| crystal | symmetry | system | functional | remark | result | experiment |
|---|---|---|---|---|---|---|
| ordered Hf0.75Ti0.25O2 | #38 | - | DFT (PBEsol) | without LO-TO splitting | highest zone-center phonon frequency 726 cm⁻¹ | - |
| NbSiC2 | #156 | -1.5% uniaxial strain parallel to [1-100] | CHGNet 0.3.0 (machine-learned potential) | - | volume 12.2 Å³ per atom | - |
| LaGa2 | P6/mmm | - | rev-vdW-DF2 | - | volume 23.9 Å³ per atom | volume = 23.79 Å³/atom (diffraction) |
| L10 iron palladium | #123 | - | BLYP | - | density of states within about 0.2 eV of the Fermi level 0.643 states/eV per atom; mean Fermi velocity 4.781 10⁵ m/s; spin polarisation near the Fermi level -59.72 %; largest spin moment on one atom 2.922 μB | ordered moment = 3.01 μB (for Fe, extrapolated from room temperature to 0 K, by neutron diffraction) |
| B2 CoAl | Pm-3m | at 6 GPa | AM05 | - | volume 11.0 Å³ per atom | - |
| Cd4S3Te | P3m1 | - | DFT (r2SCAN) | - | computed smallest direct gap 0.275 eV | - |
| TiCu | #166 | - | DFT (r2SCAN) | - | density of states within about 0.2 eV of the Fermi level 1.178 states/eV per atom; mean Fermi velocity 3.380 10⁵ m/s | - |
| ordered In0.5GaAl0.5O3 | #146 | +1.5% uniaxial strain parallel to [0001] | DFT-LDA | - | computed smallest direct gap 2.599 eV | - |